Calculated properties

With PBEsol0, we obtain for S-site Sb (next to 4 Cd) in tetragonal MgCd2S3 (I-4m2) (1 in 15) (remark: doubtful) a theoretical largest E_g near the Fermi energy of 1.409 eV.

With HSE06@PBE, we obtain for orthorhombic AlGaS2Te (Imm2) a theoretical largest E_g near the Fermi energy of 2.852 eV and a theoretical E_gap (HOMO-LUMO) of 2.852 eV.

Calculations on Zn-site Sb (site 1 of 2) in 4H-ZnS (1 in 16) with DFT (LDA) yield a theoretical largest E_g near the Fermi energy of 1.150 eV and a theoretical E_gap (HOMO-LUMO) of 0.000 eV. As measured, undoped ZnS (4H, P63mc) has a band gap of 3.85 eV.

With DFT-HSE06, we obtain for Si-site P (site 4 of 6) in trigonal ordered Si0.5Ge0.5 (P3m1) (1 in 18) a theoretical largest E_g near the Fermi energy of 0.523 eV, a net spin magnetisation per cell of 1 μB and a maximum local spin moment of 0.044 μB. Measurements on Si0.5Ge0.5 (alloy, amorphous) find an optical gap of 1.43 eV (film, hydrogenated a-Si,Ge:H, about 50 at.% Ge, magnetron sputtered, Tauc plot).

With DFT (LDA), we obtain for a neutral S-on-Se antisite in In4S5Se (C2) (40-atom cell) a theoretical largest E_g near the Fermi energy of 0.232 eV and a theoretical E_gap (HOMO-LUMO) of 0.232 eV.

With HSE03, we obtain for a neutral S vacancy in BaS2 (C2/c) (24-atom cell) a theoretical largest E_g near the Fermi energy of 2.441 eV and a theoretical E_gap (HOMO-LUMO) of 2.441 eV. In the lab, BaS2 (C2/c) shows a band gap of 2.7 eV (film, 295 K, optical transmission).

With DFT-PBEsol, we obtain for monoclinic ordered Ga0.8Al0.2P0.2As0.8 (Cm) a theoretical largest E_g near the Fermi energy of 0.796 eV and a theoretical E_gap (HOMO-LUMO) of 0.796 eV.

Calculations on trigonal Al3PAs2 (P3m1) (under +1.2% of biaxial strain in the (0001) plane ({111} on the underlying cubic axes)) with PBE+D3 yield a theoretical largest E_g near the Fermi energy of 1.430 eV and a theoretical E_gap (HOMO-LUMO) of 1.430 eV.